Q: What does PET-MAD-S 1.6 (machine-learned potential) give for InSb (+3.6% strain along the [110] axis, no transverse cell relaxation)?
A: The lowest Γ-point phonon frequency excluding acoustic modes (imaginary reported as negative) is 163.2 1/cm.

Q: What does PET-MAD-S 1.6 (machine-learned potential) give for LaInF₆ in #225 (under biaxial strain of -1% in the (001) plane) (remark: without LO-TO splitting)?
A: The highest phonon wavenumber at q = 0 (without LO–TO splitting) is 619 1/cm.

Q: What does BEEF-vdW give for Ti₃Mn in #71?
A: The average volume per atom is 15 Å³/atom.

Task: estimate the LDA result for CuAgB₂S₂Se₂ in #5 (ε_biax = +1.6% in the (010) plane, all other strains zero).
Answer: calculated band-gap energy 1.5 eV

Q: What does r²SCAN give for CsCl-type IrAl (ε_biax = +2.25% in the (110) plane, all other strains zero) (remark: without LO-TO splitting)?
A: The highest phonon wavenumber at q = 0 (without LO–TO splitting) is 280 1/cm.

Task: estimate the B3PW91 result for V₄Co₄Si₃Ge in #215 (remark: doubtful: it includes the strain energy of another functional's geometry).
Answer: E_mix (ref. VCoGe and VCoSi, both F4̄3m) 1.086 meV atom⁻¹

Task: estimate the r2SCAN+D4 result for Ga4BAs5 in R3m (-0.5% uniaxial strain along [11-20]).
Answer: average volume per atom 21 Å³/atom

Task: estimate the evGW0@r2SCAN result for Pb₂Nb₂O₇ in #12.
Answer: calculated minimum vertical band gap 4.589 eV

Q: What does GGA-PBEsol give for Ti₂VZn in #123 (remark: without LO-TO splitting)?
A: The highest phonon wavenumber at q = 0 (without LO–TO splitting) is 274 1/cm.

Q: What does HSE12s give for LuHfZr₂ in #65 (lattice parameters set to ScHfZr₂ values)?
A: The calculated band-gap energy is 0.0 eV.

Task: estimate the r²SCAN result for Ba₃FeBi₂O₉ in #164 (6 GPa).
Answer: lowest Γ-point phonon frequency excluding acoustic modes (imaginary reported as negative) 87.58 1/cm

Q: What does PBEsol+D3(BJ) give for In₅AlP₆ in #146?
A: The calculated band-gap energy is 0.9 eV.

Q: What does rev-vdW-DF2 give for CrNb2CN2 in Immm?
A: The calculated band-gap energy is 0.0 eV.

Q: What does r²SCAN give for bixbyite Ga₂O₃ (4.5 GPa)?
A: The lowest Γ-point phonon frequency excluding acoustic modes (imaginary reported as negative) is 148.2 1/cm, the mean electronic dielectric constant ε∞ is 3.875, the orientationally averaged refractive index in the long-wavelength limit is 1.968 and the ne − no is 0.000.
As measured, Ga2O3 (β, C2/m) at ambient pressure has an electronic permittivity of 3.57 and a refractive index of 1.95 (at 800 nm, approximate, anisotropy very small).

Task: estimate the r2SCAN+D4 result for delafossite CuAlO2 in R-3m (+1.6% uniaxial strain along [11-20]).
Answer: average volume per atom 10 Å³/atom
As measured, unstrained CuAlO2 (R-3m) has a volume of 10.04 Å³/atom (diffraction).

Task: estimate the r2SCAN-L result for SrZn3Ga in I4mm.
Answer: N(E) within ~0.2 eV of EF 0.433 states/eV per atom